Simulation summary

| Crystal | Space group | System | expt. | Method | Result |
|---|---|---|---|---|---|
| α-platinum dioxide | #186 | -2% axial strain in the [1-100] direction | - | PBE+D3(BJ) | atomic volume 12.0 Å³/atom |
| rocksalt tin telluride | - | - | shear modulus = 19.7 GPa (ultrasonic pulse echo), Young's modulus = 51.2 GPa (ultrasonic pulse echo), C11 = 112.5 GPa (298 K), C12 = 7.5 GPa (298 K), C44 = 9.69 GPa (298 K), Poisson's ratio = 0.267 (isotropic average of measured elastic constants) | DFT-r2SCAN | G_H 30.83 GPa; E_Hill 74.95 GPa; elastic stiffness constant C11 126.0 GPa; elastic stiffness constant C12 2.86 GPa; elastic stiffness constant C44 18.63 GPa; Poisson's ratio from the Hill-averaged bulk and shear moduli 0.216 |